Simulation summary

Experiment gives CsTlCl3 (double perovskite) a band gap of 2.5 eV (indirect). At the hybrid DFT (HSE06) level, cesium thallium trichloride (CsTlCl3) in No. 225 shows a calculated bandgap energy of 1.5 eV.
According to DFT (r2SCAN), BiZr2F11 in No. 72 has a calculated bandgap energy of 5.6 eV.
At the hybrid DFT (HSE06) level, Rb2NaVO4 in P21/m shows a calculated bandgap energy of 5.6 eV.
At the hybrid DFT (HSE06) level, KH4F5 in No. 125 shows a calculated bandgap energy of 10.0 eV.
According to DFT (r2SCAN), BaSiP2 in No. 122 has a calculated bandgap energy of 1.1 eV.
According to r2SCAN+rVV10, La2IrAu in Fm-3m (no spin) has a calculated bandgap energy of 0.0 eV.
According to hybrid DFT (HSE06), BeRh2O4 in No. 227 has a calculated bandgap energy of 3.0 eV.
At the DFT (r2SCAN) level, antifluorite diiridium phosphide shows a calculated bandgap energy of 0.0 eV.
According to DD-RSH-CAM with spin-orbit coupling, Li4TeI2 in R-3m has a calculated bandgap energy of 4.9 eV.
According to GW (G₀W₀@r2SCAN), Tl7Sm6InSe14 in No. 148 (start: r²SCAN) (remark: 4f levels left out) has a calculated bandgap energy of 1.4 eV.
Measurements on CaSnO3 (Pnma) find a band gap of 4.6 eV (powder, diffuse reflectance). At the DFT (r2SCAN) level, CaSnO3 in Pnma shows a calculated bandgap energy of 3.2 eV.
At the hybrid DFT (HSE06) level, TlCl2 in No. 88 shows a calculated bandgap energy of 3.0 eV.
At the hybrid DFT (HSE06) level, UTaO5F in No. 11 shows a calculated bandgap energy of 3.6 eV.
At the r2SCAN+rVV10 level, SrPb(OH)4 in No. 3 shows a calculated bandgap energy of 3.2 eV.
According to hybrid DFT (HSE06), RbLiZnO2 in No. 119 has a calculated bandgap energy of 3.9 eV.
At the r2SCAN+rVV10 level, AlVO4 in R-3 shows a calculated bandgap energy of 3.2 eV.
At the DFT (r2SCAN) level, ordered TcAlGe0.5Si0.5 in No. 7 shows a calculated bandgap energy of 0.9 eV.
According to r2SCAN+rVV10, LiTlO2 in No. 166 has a calculated bandgap energy of 1.2 eV.
In the lab, Cu2SiS3 (Cc) shows a band gap of 2.56 eV (powder). According to hybrid DFT (HSE06), monoclinic Cu2SiS3 has a calculated bandgap energy of 2.5 eV.
According to hybrid DFT (HSE06), potassium chlorosulfonate (KSO3Cl) in No. 11 has a calculated bandgap energy of 6.2 eV.
Experimentally, TlScS2 (P63/mmc) has a band gap of 1.51 eV (optical). According to r2SCAN+rVV10, TlScS2 in No. 166 has a calculated bandgap energy of 1.0 eV.
At the hybrid DFT (HSE06) level, LiBaAl4O6N in No. 186 shows a calculated bandgap energy of 6.5 eV.
Experiment gives AgGaO2 (3-layer polytype, R-3m) a band gap of 2.5 eV (powder, diffuse reflectance). At the hybrid DFT (HSE06) level, 2H-silver gallate shows a calculated bandgap energy of 2.1 eV.
According to GW (G₀W₀@r2SCAN), SrBNCl2 in R3m has a calculated bandgap energy of 6.1 eV.